DFT results

[DFT-r2SCAN] 15R-carborundum (R3m), under uniaxial strain of -1.6% in the [11̄00] direction: directionally averaged hole effective mass (harmonic mean) = 0.670 mₑ, E_strained − E_unstrained = 4.235 meV atom⁻¹, σ (uniaxial, tension positive) = -8.159 GPa; vs lab value: unstrained SiC (phase not stated): hole mass = 1 m_e (mean value)
[GLLB-SC] ZnCdSSe (P6₃mc): calculated energy band gap = 2.19 eV; vs lab value: Cd0.5Zn0.5S0.5Se0.5 (wurtzite, P63mc): band gap = 2.45 eV (film, 300 K, optical transmission)
[DFT-PBEsol] BaPtSi (P213): mean atomic volume = 24.3 Å³ per atom
[PET-MAD-S 1.6 (machine-learned potential)] SrYLuF8 (C2/m) (remark: doubtful: the cells may differ in a second way, such as a distortion that only some of them made, so their differences needn't come from the stated change): energy relative to the C2 ordering = -2.358 meV atom⁻¹